Computed values

| Crystal | Symmetry | Case | experiment | Functional | Remark | Result |
|---|---|---|---|---|---|---|
| monoclinic GdAg3Br6 | C2 | - | - | r²SCAN+rVV10 | the magnetic order is undecided | magnetic moment 0.7 μB/atom |
| orthorhombic Zr3GeO | Cmcm | - | - | r²SCAN+rVV10 | - | magnetic moment 0.0 μB/atom |
| Fe7Co2 | P-3m1 | (12-33) surface | - | r²SCAN | - | γ_surf 2.8 J m-2 |
| chalcopyrite LiInTe2 | - | - | - | an optimally tuned hybrid (PBE-based) | - | tuned fraction of short-range exact exchange 35.4 %; spatial spread of the Wannier orbital on which the hybrid functional is tuned 2.87 Å² |
| tetragonal Sr3Al2O6 | I4/mmm | site: Sr1 | - | an estimate of Ce³⁺'s light (r²SCAN+U ΔSCF and a learned potential's force constants, scaled to measurement) | - | estimated Ce³⁺ 5d–4f photoluminescence (PL) energy 1.63 eV |
| orthorhombic Al4SiC4 | Pnma | - | Al4SiC4 (P63mc): volume = 11.20 Å³/atom (298 K, diffraction) | HSE06 | - | V/N 11 Å³ per atom |
| tetragonal ThIrPt2B | P4mm | - | - | r²SCAN | - | degree of elongation of the equilibrium particle shape 1; flatness of the equilibrium crystal habit 1.06; relative area of the most exposed facet family in the Wulff construction 62 %; Wulff-averaged surface energy 1.58 J m-2; formation energy at a particle size of 5 nm -0.735 eV/atom; equilibrium crystal shape (ECS) sphericity Ψ 0.92 |
| 6R-CaSi2 | R-3m | (01-12) surface | - | r²SCAN | - | electron work function 3.6 eV |
| hexagonal Ag3Au3In | P63/m | - | - | r²SCAN | - | compression modulus 117 GPa |
| orthorhombic AgCdInS3 (310) surface | C2221 | - | - | HSE06, as a correction to r²SCAN+rVV10 | - | ionization energy I from DFT-HSE06 6.43 eV; depth of the HSE06 conduction band edge below the vacuum level at the most stable surface 4.73 eV |
| CdZnGe2P4 | I-4 | interstitial N | - | the study of a defect (r²SCAN, against HSE06's band edges) | - | ΔHf of the defect at EF = E_VBM + Eg/2 in its most favorable growth limit 2.98 eV; formation energy of the interstitial with the Fermi level at midgap, referenced to the pure element 1.95 eV |
| monoclinic In2Ge2O7 | P21/c | - | In2Ge2O7 (C2/m): volume = 12.73 Å³/atom (300 K, diffraction) | r²SCAN+rVV10 | - | V/N 13 Å³ per atom |
| ZrTi4N | C2/c | dilute Cr solute | - | PBEsol | - | E_sol(Cr_Zr) 0.99 eV; Zr-site substitutional solution enthalpy of Cr at solute saturation 1.16 eV; relaxation volume of Cr on the Zr site -8.2 Å³ |
| monoclinic Sr2YAg5S6 | C2/m | - | - | r²SCAN | - | compression modulus 63 GPa |
| trigonal HfTa3C2 | P-3m1 | - | - | LDA | - | shear modulus G 95 GPa; Young's modulus E 253 GPa |
| tetragonal Hf5TaGe4 (100) surface | P4/m | slab: large | - | RPBE | - | ΔE_H (RPBE) -1.04 eV; *OH adsorption energy ΔE from RPBE -2.587 eV; H adsorption energy minus OH adsorption energy (RPBE) 1.54 eV |